DFT results

compound, space group, system, method, remark, result, measured
NbReO6, R3, -, vdW-DF-cx, -, cell volume per atom 13 Å³ per atom, -
ZnAsP, P21, -, HSE06, -, calculated Eg^dir 2.29 eV; crystallographic density Dx 4.19 g cm⁻³; energy relative to competing phases 58 meV atom⁻¹, -
Re3BeAlSi4, "P1, No. 1", -, time-dependent LDA, -, main peak position of the TDDFT energy-loss function 22.5 eV, -
γ-tellurium dioxide, "P212121, No. 19", -, r2SCAN, -, pressure derivative of the average refractive index (dn/dP) 36.07 10⁻³ per GPa; stress-optical constant C_max 23.37 per TPa; highest AO figure of merit for longitudinal acoustic waves 79.92 10⁻¹⁵ s³/kg; max. Brillouin FOM (n⁷p²/ρv) 862.4 10⁻⁹ m² s/kg, -
MgAlGe, P4/nmm, -, r2SCAN+rVV10, -, magnetization M 0.0 μB per atom, -
AgAl, "P213, No. 198", compare: mixture, PBEsol, -, volume calculated with the PBEsol functional 16.36 Å³ per atom; PBEsol formation enthalpy ΔHf at 0 K -0.057 eV atom⁻¹, AgAl (R-3m): volume = 17.18 Å³/atom (diffraction)
BaCuScSe3, Cmcm, -, "r2SCAN with independent particles and HSE06's gap, where absorption reaches 1 per μm", "by direct transitions alone, 0.70 eV above the indirect gap", absorption onset (α = 1 μm⁻¹) 2.15 eV, -
Pd5InAs, "P4/mmm, No. 123", -, "phonons alone in PBEsol, at 300 K", -, electron MFP at 300 K 31.9 nm, -
Ca2SF2, "P-3m1, No. 164", temperature: 300, "self-consistent phonons (a learned potential corrected by r2SCAN, on DFT's structure as the potential relaxed it when warm)", -, "minimum static SCPH frequency in the supercell at 300 K with a machine-learned potential corrected to r2SCAN 51 cm-1; static frequency of the softest cell-doubling mode at 300 K (SCPH, r2SCAN-corrected potential) 90 cm-1; lowest static optical phonon frequency at Γ (SCPH, r²SCAN-corrected potential, 300 K) 152 cm-1; SCPH anharmonicity parameter σ at T = 300 K with an interatomic potential corrected to the r2SCAN level 0.27; volume at 300 K from SCPH with an r2SCAN-corrected machine-learned potential 17.57 Å³ per atom; vibrational contribution to the free energy at 300 K by SCPH with an interatomic potential corrected to the r2SCAN level 7.0 meV atom⁻¹", -
Li2GeTe3, "Imm2, No. 44", -, r2SCAN with spin-orbit coupling, -, valley splitting Δv of the valence band edge at the r²SCAN level 0.000 meV, -
LiAgTa2O6, R3, -, r2SCAN+rVV10, -, calculated band gap 2.7 eV, -
KSrBi, "P63/mmc, No. 194", -, r2SCAN+rVV10, -, crystallographic density Dx 5.11 g cm⁻³; energy relative to competing phases -52 meV atom⁻¹; atomization energy per atom 2.69 eV atom⁻¹, -
Hf2CuSb3, "P-4m2, No. 115", -, r2SCAN, -, crystallographic density Dx 10.02 g cm⁻³; energy relative to competing phases 50 meV atom⁻¹; atomization energy per atom 4.44 eV atom⁻¹; total density of states (TDOS) at EF 0.49 per eV per atom, -
CsUVO6, "Pbcm, No. 57", -, r2SCAN, -, magnetization M 0.0 μB per atom, -
lead tellurite (PbTeO3), "P21/m, No. 11", -, r2SCAN+rVV10, without LO-TO splitting, highest-frequency Γ mode without LO–TO splitting 729 cm-1, -
lutetium phosphate (LuPO4), "Cmcm, No. 63", -, r2SCAN, -, high-frequency dielectric constant 2.94; min ω_opt(Γ) 36 cm-1; maximum phonon frequency ω_max at Γ (with NAC) 1188 cm-1, -
Li2Y2S3, "R-3m, No. 166", -, "r2SCAN+rVV10, for the best-conducting or the mean polarisation", -, lowest plasmon energy for the most conductive or the average polarisation 2.80 eV, -
Ni3BeH, "P4/mmm, No. 123", -, r2SCAN, -, "line resistivity at 8 nm linewidth and 300 K (square cross-section, r2SCAN) 11.5 micro-ohm cm", -
Na2Sn2O3, "I213, No. 199", -, r2SCAN, -, electron density-of-states effective mass 1.92 m0; effective electron mass mn* in the direction of lowest mass 0.46 m0; effective electron mass mn* in the direction of largest mass 0.46 m0; vertical energy gap from the conduction band edge to the next band up 0.96 eV; hole density-of-states effective mass 0.10 m0; smallest principal effective mass of holes 0.11 m0, -
NiRuSb2, "P21/m, No. 11", -, r2SCAN+rVV10, -, crystallographic density Dx 9.46 g cm⁻³; energy relative to competing phases 43 meV atom⁻¹; atomization energy per atom 4.50 eV atom⁻¹; total density of states (TDOS) at EF 0.52 per eV per atom, -
Rb2AuAs, Cmcm, -, r2SCAN+rVV10, -, magnetization M 0.0 μB per atom, -
NaTl2CuI4, I-42m, no spin, r2SCAN+rVV10, -, calculated Eg^dir 1.50 eV, -
NaReO4, I41/a, -, r2SCAN, -, electron effective mass m* 3.05 m0, -
Ga4SnTeSe3, Pnma, -, perturbation theory for the dielectric response (r2SCAN), -, optical dielectric constant entering the Fröhlich polaron model 8.72, -